First-principles data

ordered Zn$_{0.5}$Hg$_{0.5}$S (space group P3m1) | HSE06@PBE | calculated lowest direct band-gap energy E$_{dir}$ 1.447 eV
GaIn$_{2}$P$_{3}$ (space group Imm2) | PBE+D3(BJ) | calculated lowest direct band-gap energy E$_{dir}$ 0.901 eV
NaCl-type rubidium iodide, at 1.5 GPa | DFT-PBEsol | calculated lowest direct band-gap energy E$_{dir}$ 4.012 eV; vs experiment: RbI (rocksalt, Fm-3m) at ambient pressure: band gap 6.1 eV
beta-carborundum, +2% biaxial strain in the (111) plane, other dimensions held | HSE06@PBE | calculated lowest direct band-gap energy E$_{dir}$ 5.577 eV; vs experiment: unstrained SiC (3C, F-43m): smallest direct gap 6.0 eV (298 K)
rhombohedral barium metatitanate, +1.6% biaxial strain in the (0001) plane | optB86b-vdW+U (remark: doubtful) | calculated lowest direct band-gap energy E$_{dir}$ 2.204 eV; vs experiment: unstrained BaTiO3 (P4mm): smallest direct gap 3.05 eV (298 K, optical absorption)
GaAlO$_{3}$ (space group Cm) | GW (G0W0 from PBE) | calculated lowest direct band-gap energy E$_{dir}$ 5.819 eV; vs experiment: GaAlO3 (alloy, R-3c): band gap 6.45 eV (film, XPS energy-loss onset)
caesium chloride (CsCl) (space group Pm-3m), -1.5% biaxial strain in the (110) plane | HSE06@PBE | calculated lowest direct band-gap energy E$_{dir}$ 6.452 eV; vs experiment: unstrained CsCl (Pm-3m): band gap 8.3 eV
MgNaHBr$_{2}$ (space group Pmmm) | PBE+U | calculated lowest direct band-gap energy E$_{dir}$ 3.995 eV
SrSc2B2O7 (space group R32) | DFT-PBE | calculated lowest direct band-gap energy E$_{dir}$ 4.561 eV
GeSi$_{2}$ (space group C2/m), +3.6% uniaxial strain along [100], other dimensions held | DFT-PBEsol | calculated lowest direct band-gap energy E$_{dir}$ 0.828 eV
TiSi$_{2}$O$_{6}$ (space group C222), +2% biaxial strain in the (001) plane | PBE0 | calculated lowest direct band-gap energy E$_{dir}$ 6.569 eV
ZnCaO$_{2}$ (space group Cmmm) | hybrid DFT (HSE06) | calculated lowest direct band-gap energy E$_{dir}$ 3.467 eV
Nb$_{2}$ScLaO$_{8}$ (space group I-4), +3% uniaxial strain along [001] | mBJ | calculated lowest direct band-gap energy E$_{dir}$ 4.342 eV
LaYO3 (space group P3m1), -0.75% uniaxial strain along [0001] | GW (G0W0 from PBE) | calculated lowest direct band-gap energy E$_{dir}$ 6.085 eV
ottemannite Sn2S3 (space group Pnma) | DFT (LDA) | calculated lowest direct band-gap energy E$_{dir}$ 0.492 eV
2H-WSSe (space group P63mc), +2% biaxial strain in the (0001) plane | DFT (r2SCAN) | calculated lowest direct band-gap energy E$_{dir}$ 1.526 eV; vs experiment: WSSe (alloy, P63/mmc): optical gap 1.77 eV (1 layer, micro-photoluminescence peak)